Simulation summary

C1 Ga1 Hf2 (space group R$\bar{3}$m, no. 166), +1.5% axial strain along [11$\bar{2}$0] at fixed cross-section by HISS -> calculated E$_g$ 0.0 eV
Al1 As4 Ga1 In4 P2 (space group P1, no. 1) by GGA-PBEsol -> calculated E$_g$ 0.4 eV
ordered W$_{0.25}$Mo$_{0.75}$Se$_{1.75}$Te$_{0.25}$ (space group P3m1, no. 156), external pressure of 4.5 GPa by LDA -> calculated E$_g$ 0.2 eV
As4 Hf3 Mg1 (space group Pm$\bar{3}$m, no. 221) by HSE06 -> calculated E$_g$ 0.0 eV
Al3 As1 P1 Sb1 (space group C222, no. 21) by r2SCAN+rVV10 -> calculated E$_g$ 1.2 eV
ordered Al$_{0.25}$In$_{0.75}$OCl (space group Fmm2, no. 42) by r2SCAN+D3(BJ) -> calculated E$_g$ 3.4 eV
brownmillerite Sr$_2$In$_2$O$_5$ (space group Ima2, no. 46), +2.4% (100) biaxial strain by DD-PBE0 -> calculated E$_g$ 3.1 eV
ordered SrAs$_{0.25}$P$_{2.75}$ (space group P1, no. 1), at the lattice parameters of Ba$_4$AsP$_{11}$ by DSH -> calculated E$_g$ 2.1 eV
In1 N3 Sc2 (space group P$\bar{3}$m1, no. 164), -0.5% axial strain in the [0001] direction by GW (G0W0 from r2SCAN) -> calculated E$_g$ 2.1 eV
Bi6 Mg4 O13 (space group Amm2, no. 38) by HSE06 -> calculated E$_g$ 3.2 eV
AlNbO4 (space group I41md) by HSE06 -> calculated E$_g$ 3.8 eV
Na2LaScTe4 (space group P2/m) by HSE06 -> calculated E$_g$ 1.7 eV
Cd1 Hg2 Se6 Zn3 (space group P1, no. 1) by r2SCAN+SOC -> calculated E$_g$ 0.6 eV
Ca6HfSe2S6 (space group Fm-3m) by DD-RSH-CAM -> calculated E$_g$ 3.9 eV
Ag1 Al1 Te2 (space group Pmn2$_1$, no. 31), +1.6% (100) biaxial strain by r2SCAN+SOC -> calculated E$_g$ 0.3 eV [experimental value: unstrained Ag1 Al1 Te2 (I-42d): band gap = 2.3 eV]
ordered Sb$_2$Se$_2$Te$_{0.5}$S$_{0.5}$ (space group P2/m, no. 10) by r2SCAN+D3(BJ) -> calculated E$_g$ 0.3 eV
ScAlN2 (space group P4/mmm), at 3 GPa by GGA-PBEsol -> calculated E$_g$ 0.5 eV
Br6 Cu2 Te1 (space group R$\bar{3}$, no. 148), +2.4% axial strain along [1$\bar{1}$00] at fixed cross-section by optPBE-vdW -> calculated E$_g$ 1.1 eV
Mg1 Te3 Zn2 (space group Cmc2$_1$, no. 36) by HSE06 -> calculated E$_g$ 2.6 eV
ordered Cd$_{0.5}$Zn$_{0.5}$Te$_{0.25}$S$_{0.75}$ (space group Cm, no. 8) by HSE06 -> calculated E$_g$ 1.3 eV
Ge1 Mo1 N4 Na2 (space group I$\bar{4}$, no. 82), +1.6% axial strain in the [001] direction by M06 -> calculated E$_g$ 3.7 eV
Ag1 Se2 Y1 (space group P2/m, no. 10) by GGA-PBEsol -> calculated E$_g$ 1.2 eV
TaRh2 (space group Cmmm), -0.8% biaxial strain in the (001) plane by GGA-PBEsol -> calculated E$_g$ 0.0 eV
Nb2Ru3Co (space group R-3m) by WC -> calculated E$_g$ 0.0 eV